First-principles data

Task: estimate the PBEsol+D3 result for MgSnO₂ in P4mm, #99 (pressurized to 8 GPa) (remark: doubtful: it relaxed to a cell whose proportions differ from the given one's by over 8%).
Answer: V/N 14 Å³ per atom

Q: What does PET-OMat-S (machine-learned potential) give for nickel diselenide in Pa3̄, #205 (-3% equibiaxial strain in (111))?
A: The V/N is 17 Å³ per atom.
Measurements on unstrained NiSe2 (Pa-3) find a volume of 17.65 Å³/atom (diffraction).